| formula | symmetry | lab value | functional | atomic volume [Å3/atom] |
|---|---|---|---|---|
| AlTaO4 | I4_1md | AlTaO4 (C2/m): volume 11.73 Å³/atom (diffraction) | PET-OMAD-S (machine-learned potential) | 10 |
| AlPb2NbO6 | Pmm2 | - | MACE-MPA-0 (machine-learned potential) | 13 |
| Hf2GaAl | Cmmm | - | PBE | 19 |
| Hf3ZrO8 | I-42m | - | MACE-MPA-0 (machine-learned potential) | 11 |
| Cs2PbSnBr6 | P4/mmm | - | PET-OMAD-S (machine-learned potential) | 39 |
| wolframite-type MgWO4 | - | volume 10.98 Å³/atom (diffraction) | PBE | 11 |
| MgZnO2 | Pmn2_1 | - | SevenNet-l3i5 (machine-learned potential) | 12 |
| Zn6MoWN8 | Pm | - | PBEsol | 12 |
| B3As2Sb | P3m1 | - | PET-OMAD-S+D3(BJ) (machine-learned potential) | 15 |
| GeSi2N4 | P2_1/m | - | PET-MAD-S 1.6 (machine-learned potential) | 11 |
| ScSn2SbTe5 | P3m1 | - | rVV10 | 33 |
| SrZrAg2Ga2 | Imm2 | - | MACE-MPA-0 (machine-learned potential) | 22 |
| VW3 | Fm-3m | - | PBEsol | 15 |
| InGa2AlP2As2 | Pm | - | GFN1-xTB (tight binding) | 23 |
| Bi2O2Te | I4/mmm | - | SevenNet-0 (machine-learned potential) | 21 |
| PbLi2Sn | Fm-3m | - | PET-OMat-S (machine-learned potential) | 22 |